Computed values

| Crystal | Symmetry | Theory | Volume [Å³ per atom] | measured |
|---|---|---|---|---|
| AlB2-type VB2 | P6/mmm | r2SCAN+D3 | 8 | volume 7.93 Å³/atom (295 K, diffraction) |
| B2 TiCo | - | revPBE+D3 | 13 | - |